{"formula": "Ba₃ZrHf₂O₉", "sg": "P4/mmm, #123", "xc": "LDA", "remark": "doubtful", "hole effective mass mh* harmonically averaged over directions [mₑ]": 1.187}
{"formula": "TaIrSi₂", "sg": "Pmn2₁, #31", "case": "+3% biaxial strain in the (001) plane, other dimensions held", "xc": "GGA-PBE", "mean NN distance [angstrom]": 2.555, "shortest Si–X distance (X in the first shell) [angstrom]": 2.510, "d_max from Si to its first coordination shell [angstrom]": 2.814}
{"formula": "MgSn₂O₃", "case": "two-dimensional structure, +4% uniaxial strain along a shortest lattice vector", "xc": "GGA-PBE", "remark": "doubtful", "hole effective mass mh* harmonically averaged over directions [mₑ]": 6.201}
{"formula": "Hf4ZrC5", "sg": "R-3m", "case": "-1.5% biaxial strain in the (0001) plane", "xc": "GGA-PBEsol", "a [angstrom]": 3.217, "lattice constant c [angstrom]": 40.34, "calculated density [g cm⁻³]": 11.92, "mean NN distance [angstrom]": 2.290, "shortest Hf–X distance (X in the first shell) [angstrom]": 2.286, "d_max from Hf to its first coordination shell [angstrom]": 2.290}
{"formula": "NbMo₂GeSi₅", "sg": "Cm, #8", "xc": "GGA-PBEsol", "electronic DOS in a window of about ±0.2 eV centered on the Fermi energy [states/eV per atom]": 0.312}
{"formula": "CdHgCa₂S₄", "sg": "P3m1, #156", "xc": "GGA-PBEsol", "hole effective mass mh* harmonically averaged over directions [mₑ]": 0.326}
{"formula": "Ge3C", "sg": "P3m1", "xc": "GGA-PBE", "ΔHf [eV/atom]": 0.99}
{"formula": "Ge₂SeTe", "sg": "R-3m, #166", "xc": "GGA-PBEsol", "a [angstrom]": 4.058, "lattice constant c [angstrom]": 19.80, "calculated density [g cm⁻³]": 6.208, "mean NN distance [angstrom]": 2.835}
{"formula": "SnMoS₄", "sg": "P-6m2, #187", "xc": "PET-MAD-S 1.6+D3(BJ) (machine-learned potential)", "average volume per atom [Å³/atom]": 20.1}
{"formula": "InGaAs2", "sg": "P3m1", "xc": "LDA", "remark": "without LO-TO splitting", "maximum zone-center phonon frequency (no LO-TO splitting) [cm^-1]": 255}
{"formula": "rhombohedral KNbO₃", "sg": "R3m, #160", "xc": "GGA-PBE", "remark": "without LO-TO splitting", "maximum zone-center phonon frequency (no LO-TO splitting) [cm^-1]": 586, "observed": "highest zone-centre phonon = 600 cm⁻¹ (A1(TO) frequency)"}
{"formula": "La₂TiScO₆", "sg": "R-3, #148", "xc": "SevenNet-0 (machine-learned potential)", "average volume per atom [Å³/atom]": 13.0}
{"formula": "Li₂TaNbO₆", "sg": "R-3, #148", "case": "at 9 GPa", "xc": "GGA-PBE", "volume change [%]": -5.459}
{"formula": "CsCrTe2O6", "sg": "P63mc", "xc": "PBE+U", "ΔHf [eV/atom]": -1.83}
{"formula": "Sc₂GaAlO₆", "sg": "P-6m2, #187", "xc": "r²SCAN", "average volume per atom [Å³/atom]": 10.7}
{"formula": "Ga₂AlAsSb₂", "sg": "Imm2, #44", "case": "+3% shear strain between [001] and [100]", "xc": "GGA-PBE", "mean NN distance [angstrom]": 2.591, "shortest As–X distance (X in the first shell) [angstrom]": 2.521, "d_max from As to its first coordination shell [angstrom]": 2.557}